1. LaP [Pm-3m]: PBEsol+D3 (remark: doubtful) avg. Fermi velocity v$_{F}$ 3.680 10⁵ m/s
2. NiAs-type TiTe [P6$_{3}$/mmc]: HSE06 calculated electronic band gap 0.00 eV
3. Sc$_{4}$N$_{2}$Se$_{3}$ [C2/m]: BEEF-vdW ΔH$_{f}$ -1.73 eV/atom
4. WGe$_{2}$ [I4/mmm]: MS-PBEl density of electronic states g(E) within roughly 0.2 eV on either side of the Fermi level 0.260 states/eV per atom, avg. Fermi velocity v$_{F}$ 4.569 10⁵ m/s
5. RuIr$_{4}$Si$_{5}$ [Cmmm]: PET-OMat-S (machine-learned potential) ΔH$_{f}$ -0.38 eV/atom
6. Nb$_{5}$In$_{11}$ [P4mm]: MACE-MPA-0 (machine-learned potential) frequency of the lowest Γ-point optical mode (negative values denote imaginary frequencies) 24.40 cm⁻¹
7. rock-salt TaC [Fm$\bar{3}$m], (001) biaxial strain, ε$_{∥}$ = +1.6%, ε$_{⊥}$ = 0: PBEsol density of electronic states g(E) within roughly 0.2 eV on either side of the Fermi level 0.316 states/eV per atom, avg. Fermi velocity v$_{F}$ 9.512 10⁵ m/s, strain-induced change in total energy 15.23 meV per atom, average in-plane stress (σ$_{xx}$ + σ$_{yy}$)/2 (tensile > 0) 13.44 GPa
8. N [Immm], P = 1.5 GPa: LAK calculated electronic band gap 7.48 eV; vs experiment: N2 (Pa-3): optical gap = 8.5 eV (film, 6 K, VUV absorption)